We ran r2SCAN+D3(BJ) on CaBiS₂Br (C2/m, No. 12) and found that its hole mass (harmonic mean over directions) is 2.440 m_e.
When Ge₂SeTe (R3m, No. 160) (biaxially strained by +3% in the (0001) plane) is calculated with rev-vdW-DF2, the strain normal to the (0001) plane is -2.780 %.
We ran hybrid DFT (HSE06) on SrHOBr (P6₃mc, No. 186) and found that its volume is 20.4 Å³/atom.
We ran r2SCAN+SOC on AuZn₅ (P6̄2m, No. 189) (external pressure of 7.5 GPa) and found that its volume is 13.7 Å³/atom.
We ran DFT-PBEsol on TiZrTa₂Si₂ (I4mm, No. 107) and found that its lowest optical phonon at the zone centre (negative if imaginary) is 133.2 cm⁻¹.
We ran DFT-PBEsol on KAgZn₃O₄ (Cm, No. 8) and found that its volume is 13.3 Å³/atom.
We ran DFT-PBEsol on BaPdInAl₂ (I4mm, No. 107) and found that its density of states within about 0.2 eV of the Fermi level is 0.525 states/eV per atom, its shear modulus (Hill average) is 29.07 GPa, its Young's modulus (Hill average) is 75.74 GPa, its elastic constant C11 is 109.2 GPa, its elastic constant C12 is 26.49 GPa and its elastic constant C13 is 52.91 GPa.
When Nb₆CN₅ (P3̄m1, No. 164) is calculated with DFT-PBEsol, the bulk modulus is 325 GPa.
When Rb₄BeAs₂ (R3̄m, No. 166) is calculated with vdW-DF3-opt1, the calculated smallest direct gap is 0.751 eV.
We ran GW (G0W0 from PBEsol) on SbN9 (R-3) (at 2 GPa) and found that its calculated band gap is 4.12 eV.
When LiAlO₂ (I4̄2d, No. 122) is calculated with hybrid DFT (HSE06), the lowest optical phonon at the zone centre (negative if imaginary) is 305.0 cm⁻¹.
We ran PET-MAD-S 1.6 (machine-learned potential) on AgGa₃As₂Se₂ (P4̄m2, No. 115) and found that its lowest optical phonon at the zone centre (negative if imaginary) is 37.08 cm⁻¹.
When KSrI3 (Cmcm) is calculated with DFT-PBEsol, the energy of formation is -1.80 eV/atom.
When Cd3ZnSTe3 (Amm2) is calculated with TASK, the hole mass (harmonic mean over directions) is 0.297 m_e.
We ran DFT-PBEsol on Sc2S (P-3m1) and found that its resistivity times mean free path, ρλ (in the basal plane) is 20.51 10⁻¹⁶ Ω m² and its resistivity times mean free path, ρλ (along c) is 19.25 10⁻¹⁶ Ω m².
When CuLu₃Sb₂Te₂ (P4̄m2, No. 115) is calculated with HISS, the mean electron mass is 0.89 m_e.
When AlInSe₂ (Cm, No. 8) is calculated with DFT-PBEsol (remark: doubtful: it relaxed to a cell whose proportions differ from the given one's by over 8%), the bulk modulus is 51 GPa.
When CoMn₂Ni (P4/mmm, No. 123) (same cell size and shape as CoPt₂Ni) is calculated with DFT (r2SCAN), the net moment is 2.58 μB/atom.
As measured, unstrained YNbO4 (C2/c) has a band gap of 4.4 eV (transmittance). We ran HISS on YNbO4 (P2/c) (+1.2% uniaxial strain along [100]) and found that its calculated smallest direct gap is 6.293 eV, its energy relative to the unstrained cell is 1.433 meV/atom and its uniaxial stress, positive in tension is 3.200 GPa.
When In₇N₃As₃Sb (Imm2, No. 44) (under uniaxial strain of -0.8% in the [001] direction) is calculated with DFT (r2SCAN), the volume is 22.9 Å³/atom.
We ran hybrid DFT (HSE06) on ScAl₅N₆ (P3m1, No. 156) (biaxially strained by -3% in the (0001) plane) and found that its calculated smallest direct gap is 4.118 eV.
We ran DFT (r2SCAN) on Ca2Sc2O5 (C2/m) and found that its energy of formation is -3.52 eV/atom.
We ran DFT-PBEsol on Mg₅S₄Te (I4̄m2, No. 119) and found that its volume is 24.4 Å³/atom.
When delafossite AgInO₂ (R3̄m, No. 166) is calculated with BLYP, the lowest optical phonon at the zone centre (negative if imaginary) is 81.64 cm⁻¹.
We ran DFT (r2SCAN) on CsRb₂TaTe₄ (I4̄2m, No. 121) and found that its density is 4.540 g/cm³, its mean distance to the nearest neighbour is 3.019 Å, its lattice constant a is 8.870 Å, its lattice constant c is 9.254 Å and its mean distance from the Te site to its first shell of neighbours is 2.626 Å.
We ran DFT (r2SCAN) on Mn₂Ga₂S₅ (P3̄m1, No. 164) (remark: not the ground state; doubtful: it includes the strain energy of another functional's geometry) and found that its energy of formation is -0.93 eV/atom.
We ran hybrid DFT (HSE06) on AlInAsBi (Pmm2, No. 25) (same cell size and shape as AlInSbBi) and found that its lowest optical phonon at the zone centre (negative if imaginary) is 56.62 cm⁻¹.
We ran HISS on Nb₄S₃Se₅ (P3m1, No. 156) (+2.4% axial strain along [11̄00] at fixed cross-section) and found that its density of states within about 0.4 eV of the Fermi level is 0.613 states/eV per atom.
We ran DFT (r2SCAN) on CaHfO₃ (R3̄, No. 148) (remark: without LO-TO splitting) and found that its top optical phonon is 666 cm-1.
When TiNbO4 (I-4m2) (-1% uniaxial strain along [001]) is calculated with DFT (r2SCAN), the net moment is 0.11 μB/atom.
When Ga₂Se₅ (I4/m, No. 87) is calculated with PET-MAD-S 1.6+D3(BJ) (machine-learned potential), the volume is 24.3 Å³/atom.
We ran vdW-DF-cx on Hf₂ZrSe₅Te (Cm, No. 8) and found that its energy of formation is -1.31 eV/atom.